First-principles data

formula & space group & case & theory & volume [Å³/atom] & lab value \\
\hline
ZrO$_2$ (zirconia) & P2$_1$/m & spin polarization neglected & r2SCAN+rVV10 & 11.7 & ZrO2 (P21/c): volume = 11.74 Å³/atom (diffraction) \\
GaIn$_2$Mg & P6$_3$/mmc & - & r2SCAN & 24.1 & - \\
Cu2PSe4F & P-1 & - & r2SCAN+rVV10 & 21.1 & - \\
MnPt$_{2}$AsF$_{3}$ & Imma & - & r2SCAN+rVV10 & 15.3 & - \\
ReCrF$_7$ & C222$_1$ & - & r2SCAN+U+rVV10 & 11.8 & - \\
CdBeO2 & Pca21 & no spin & r2SCAN & 10.1 & - \\
Ni$_2$Mg$_5$O$_8$ & P$\bar{3}$m1 & - & r2SCAN & 10.1 & - \\
Al4SbAs3 & P-43m & - & r2SCAN+rVV10 & 24.3 & - \\
Ti$_2$AlAgO$_6$ & C2/m & - & r2SCAN & 11.1 & - \\
InC$_2$ & P2$_1$/m & - & r2SCAN+rVV10 & 14.6 & - \\
Al$_5$InMn$_3$ & P4/nmm & - & r2SCAN & 15.5 & - \\
PdMn$_3$ & Pmmn & - & r2SCAN & 14.7 & - \\